Simulation summary

Formula	Space group	Case	measured	Theory	Remark	Result
2H-ScCuO2	P63/mmc	-0.8% biaxial strain in the (0001) plane	-	DFT (PBE)	-	lattice strain perpendicular to the (0001) planes 0.429 %
cubic perovskite barium titanate	-	+3% biaxial strain in the (110) plane, other dimensions held	unstrained BaTiO3 (Pm-3m): band gap 3.41 eV (thermal gap from high-temperature equilibrium conductivity (above 600 C), conductivity minimum vs PO2)	DFT (PBE)	-	computed energy gap 1.60 eV
CdMnTe2	Cm	-	-	WC	-	net spin moment 0.00 μ_B/atom
tetragonal W-Nb compound W3Nb2	I4/mmm, no. 139	-	-	PET-OMAD-S (machine-learned potential)	-	single-crystal elastic constant C44 77.80 GPa; Poisson's ratio (Voigt–Reuss–Hill average) 0.338; isotropic aggregate VP 4.750 km s⁻¹; transverse elastic wave velocity in the polycrystal 2.348 km s⁻¹; Debye temperature (elastic) 309.1 K
trigonal InGa3Te2Se2	P3m1, no. 156	+1% biaxial strain in the (0001) plane	-	PBE+D3(BJ)	-	ΔE vs. the undeformed cell 1.285 meV per atom; average in-plane stress (σxx + σyy)/2 (tensile > 0) 0.783 GPa
orthorhombic InGa3As2Sb2	Amm2, no. 38	-	-	PET-OMat-S (machine-learned potential)	-	lowest ω_opt(Γ) (< 0 if imaginary) 34.40 cm-1
tetragonal CeMo2CSi2	P4/mmm, no. 123	+0.5% biaxial strain in the (110) plane	unstrained CeMo2CSi2 (tetragonal CeCr2Si2C-type, P4/mmm): a = 4.213, c = 5.376 Å	DFT (PBEsol)	-	length of lattice vector a 4.184 Å; c lattice constant 5.324 Å; density ρ 7.130 g/cm^3; mean distance to the closest neighbouring atom 2.272 Å; minimum distance from Mo to its nearest neighbors 2.092 Å; maximum first-shell Mo–neighbour separation r_max 2.092 Å
Fe2CoMn	R3m	-1.5% biaxial strain in the (0001) plane	-	DFT (PBE)	doubtful	length of lattice vector a 2.448 Å; c lattice constant 24.33 Å; density ρ 8.901 g/cm^3; mean distance to the closest neighbouring atom 2.425 Å; minimum distance from Mn to its nearest neighbors 2.403 Å; maximum first-shell Mn–neighbour separation r_max 2.481 Å
orthorhombic tantalum pentoxide	Pmm2, no. 25	-0.5% uniaxial strain along [100]	-	DFT (PBE)	-	maximum first-shell O–neighbour separation r_max 2.167 Å; average lateral strain 0.042 %
rhombohedral niobium zirconium oxide (NbZr3O8)	R-3m, no. 166	at 7.5 GPa	-	DFT (PBEsol)	-	ΔV/V -2.687 %
trigonal In2GaAs2Sb	P3m1, no. 156	-	-	DFT (LDA)	-	ΔHf -0.16 eV atom⁻¹
rhombohedral cadmium zinc selenide (CdZnSe2)	R3m, no. 160	+2% biaxial strain in the (0001) plane	-	DFT (LDA)	-	volume per atom 25.0 Å3/atom
trigonal calcium tin lead chloride (CaSnPbCl6)	P312, no. 149	+2.4% biaxial strain in the (0001) plane, other dimensions held	-	revTPSS	-	conduction-band effective mass 0.69 m_e
trigonal Zr2S3Se	P3m1, no. 156	-	-	DFT (LDA)	doubtful: it includes the strain energy of another functional's geometry	ΔHf -1.61 eV atom⁻¹
IrNi3GeSi3	Pm	-	-	DFT (PBE)	-	ΔHf -0.48 eV atom⁻¹
La2GaAlO6	C2/m	+1% biaxial strain in the (001) plane, other dimensions held	-	SevenNet-0 (machine-learned potential)	-	ΔE vs. the undeformed cell 2.740 meV per atom; average in-plane stress (σxx + σyy)/2 (tensile > 0) 3.687 GPa
Ba3Ti2ZrO9	Cmmm	-	-	WC	doubtful	harmonic mean of the directional hole effective masses 1.271 m_e
rhombohedral beryllium zinc selenide (BeZn3Se4)	R3m, no. 160	on the lattice of BeZn3S4	-	DFT (r2SCAN)	-	harmonic mean of the directional hole effective masses 0.335 m_e
tetragonal perovskite SrTaNO2	-	+4.5% biaxial strain in the (100) plane	unstrained SrTaNO2 (I4/mcm): band gap 2.1 eV	DFT (r2SCAN)	-	computed energy gap 1.28 eV
orthorhombic tungsten molybdenum selenide (W3MoSe8)	Pmm2, no. 25	-3% uniaxial strain along [010]	-	PBE+D3(BJ)	-	computed direct band gap 1.025 eV
PtIrAgCu	P3m1	-	-	DFT (r2SCAN)	doubtful	net spin moment 0.23 μ_B/atom
trigonal PbSi3C3Sn	P3m1, no. 156	+0.8% biaxial strain in the (0001) plane	-	r2SCAN+rVV10	-	volume per atom 15.3 Å3/atom
ZrTi3O8	C222	-	-	SevenNet-l3i5+D3(BJ) (machine-learned potential)	-	ΔHf -3.11 eV atom⁻¹
monoclinic copper zinc oxide (CuZn3O4)	C2/m, no. 12	-0.5% biaxial strain in the (001) plane	-	DFT (LDA)	-	length of lattice vector a 9.800 Å; lattice constant b 2.880 Å; c lattice constant 5.344 Å; density ρ 7.157 g/cm^3; mean distance to the closest neighbouring atom 2.007 Å; minimum distance from Cu to its nearest neighbors 1.975 Å